DFT results

crystal  space group  case  functional  remark  result  observed
calcium osmium fluoride (CaOsF₆)  R3̄m  -  SevenNet-0 (machine-learned potential)  -  volume 13.4 Å³ per atom  -
intermetallic Ta₄RuFe₃  P4/mmm  -  mBEEF  doubtful: it includes the strain energy of another functional's geometry  energy of formation -0.23 eV per atom  -
chalcopyrite CuAlS₂  -  [100], [001] shear strain component = +6.75%  DFT-PBEsol  -  hole mass (harmonic mean over directions) 0.668 m_e; energy relative to the unstrained cell 12.62 meV/atom; shear stress 3.300 GPa  unstrained CuAlS2 (I-42d): hole mass = 1.1 m_e (single crystal, heavy holes, topmost valence band V1, from exciton translation mass 1.0-1.3, exciton reflectivity analysis)
intermetallic VRu₂Ga  Pm3̄m  -  BLYP  doubtful: it includes the strain energy of another functional's geometry  energy of formation -0.31 eV per atom  -
intermetallic Fe₂PdCo₆  C2/m  -  SevenNet-0 (machine-learned potential)  -  volume 11.5 Å³ per atom  -
Cs₂NaNF₆  Fm3̄m  -  DFT (LDA)  -  volume 14.4 Å³ per atom  -
L1₂-ordered Pt₃Ag  -  -  PET-OMat-S (machine-learned potential)  -  volume 16.0 Å³ per atom  volume = 14.83 Å³/atom (diffraction)
Mg2Zn2Se3Te  P3m1  on the lattice of Cd2Zn2Se3Te  DFT-PBEsol  -  mean distance to the nearest neighbour 2.549 Å; mean distance from the Mg site to its 4 nearest neighbours 2.635 Å  -